## CoBaTeO₆ (space group C2, #5)
r2SCAN+U and HSE06 results
elastic constant (C44): 36.2 GPa
elastic constant (C55): 37.9 GPa
elastic constant (C66): 58.6 GPa
elastic constant (C15): 17.3 GPa
elastic constant (C25): -18.3 GPa
elastic constant (C35): 0.3 GPa

## V₂Mg₂SrO₈ (space group I4₁cd, #110)
r²SCAN results
elastic constant (C11): 162 GPa
elastic constant (C12): 64.0 GPa
elastic constant (C13): 55.3 GPa
elastic constant (C33): 145 GPa
elastic constant (C44): 57.8 GPa
elastic constant (C66): 45.5 GPa

## LaZnFeSnO6 (space group Pc)
r2SCAN+U and HSE06 results
elastic constant (C11): 290 GPa
elastic constant (C12): 96.0 GPa
elastic constant (C13): 131 GPa
elastic constant (C22): 149 GPa
elastic constant (C23): 127 GPa
elastic constant (C33): 253 GPa

## In₈Ba₈O₁₉ (space group Cm, #8)
r²SCAN results
elastic constant (C44): 42.3 GPa
elastic constant (C55): 51.7 GPa
elastic constant (C66): 46.1 GPa
elastic constant (C15): 3.3 GPa
elastic constant (C25): -8.0 GPa
elastic constant (C35): 2.5 GPa

## BaW2TeO9 (space group P21)
r²SCAN results
elastic constant (C44): 40.7 GPa
elastic constant (C55): 30.8 GPa
elastic constant (C66): 32.7 GPa
elastic constant (C15): 0.7 GPa
elastic constant (C25): 0.5 GPa
elastic constant (C35): -0.6 GPa

## SrCuF4 (space group Cmc21)
r2SCAN and HSE06 results
elastic constant (C44): 22.3 GPa
elastic constant (C55): 36.2 GPa
elastic constant (C66): 29.6 GPa

## TlClO3 (space group R3m)
r²SCAN results
elastic constant (C11): 44.8 GPa
elastic constant (C12): 20.0 GPa
elastic constant (C13): 18.1 GPa
elastic constant (C33): 23.5 GPa
elastic constant (C44): 12.1 GPa
elastic constant (C14): -1.1 GPa

## AgGa3As2Se2 (space group P-4m2)
r²SCAN results
elastic constant (C11): 116 GPa
elastic constant (C12): 25.7 GPa
elastic constant (C13): 49.3 GPa
elastic constant (C33): 96.2 GPa
elastic constant (C44): 29.5 GPa
elastic constant (C66): 20.0 GPa

## BaHfGe2O7 (space group C2)
r²SCAN results
elastic constant (C11): 246 GPa
elastic constant (C12): 64.8 GPa
elastic constant (C13): 89.3 GPa
elastic constant (C22): 136 GPa
elastic constant (C23): 106 GPa
elastic constant (C33): 186 GPa

## alpha-ZnP₂ (space group P4₃2₁2, #96)
r²SCAN results
elastic constant (C11): 126 GPa
elastic constant (C12): 56.4 GPa
elastic constant (C13): 49.3 GPa
elastic constant (C33): 135 GPa
elastic constant (C44): 49.0 GPa
elastic constant (C66): 67.0 GPa
experiment: C11 = 102.1 GPa (single crystal, ultrasonic velocities), C12 = 30.76 GPa (single crystal, ultrasonic velocities), C33 = 115.7 GPa (by ultrasound, on a single crystal), C44 = 42.85 GPa (single crystal, ultrasonic velocities), C66 = 52.1 GPa (by ultrasound, on a single crystal)

## ZnCdSi₂P₄ (space group I4̄, #82)
r²SCAN results
elastic constant (C16): 0.1 GPa

## HgAg₂GeS₄ (space group Pc, #7)
r²SCAN results
elastic constant (C11): 93.7 GPa
elastic constant (C12): 46.7 GPa
elastic constant (C13): 42.1 GPa
elastic constant (C22): 77.5 GPa
elastic constant (C23): 47.2 GPa
elastic constant (C33): 73.1 GPa

## SbB₃O₆ (space group C2, #5)
r²SCAN results
elastic constant (C44): 21.3 GPa
elastic constant (C55): 84.5 GPa
elastic constant (C66): 79.3 GPa
elastic constant (C15): -53.7 GPa
elastic constant (C25): 13.5 GPa
elastic constant (C35): -48.1 GPa

## Cu2AsPO7 (space group Cm)
r2SCAN and HSE06 results
elastic constant (C44): 75.4 GPa
elastic constant (C55): 60.9 GPa
elastic constant (C66): 28.0 GPa
elastic constant (C15): 17.4 GPa
elastic constant (C25): 33.7 GPa
elastic constant (C35): 57.8 GPa

## AlGaSe₃ (space group Cc, #9)
r2SCAN+rVV10 and r2SCAN results
elastic constant (C44): 22.7 GPa
elastic constant (C55): 21.9 GPa
elastic constant (C66): 27.2 GPa
elastic constant (C15): 9.1 GPa
elastic constant (C25): -9.3 GPa
elastic constant (C35): -2.4 GPa

## Cu₂SiSe₃ (space group Cmc2₁, #36)
r²SCAN results
elastic constant (C44): 24.6 GPa
elastic constant (C55): 27.3 GPa
elastic constant (C66): 30.5 GPa